Computed values

[LDA] TaTi2C (tantalum titanium carbide) (Cmmm): theoretical band gap = 0.00 eV
[r2SCAN] As5P, two-dimensional crystal (remark: doubtful: it relaxed to a cell whose proportions differ from the given one's by over 8%): theoretical band gap = 1.05 eV
[r2SCAN] ordered In0.125Al0.875As0.875Sb0.125 (Cm): theoretical band gap = 1.48 eV
[HSE06] LiHg2InSe2S2 (P-4), -1% biaxial strain in the (001) plane: theoretical band gap = 1.52 eV
[PBEsol] Ir2Ni intermetallic (P-3m1), -0.75% biaxial strain in the (11-20) plane: theoretical band gap = 0.00 eV
[r2SCAN] scheelite-type O4ScV (I4_1/a): theoretical band gap = 2.73 eV [expt.: O4ScV (I41/amd): optical gap 3.49 eV (77 K, lowest band of the luminescence excitation spectrum)]
[MS2] NaLaHf2O6 (sodium lanthanum hafnium oxide) (P4/mmm): theoretical band gap = 3.83 eV
[HSE06] ordered Mg0.5Hg0.5Se0.75Te0.25 (R3m): theoretical band gap = 0.39 eV
[PBEsol] SiTeZr, two-dimensional crystal, +3% uniaxial strain along a shortest lattice vector, other dimensions held: theoretical band gap = 0.00 eV
[HSE06] Se2Sn2Te3Zn3 (C2/m): theoretical band gap = 0.00 eV
[r2SCAN] BaC2 (barium carbide) (C2/m): theoretical band gap = 2.44 eV
[PBEsol] PtTe5 (platinum telluride) (Cmmm): theoretical band gap = 0.00 eV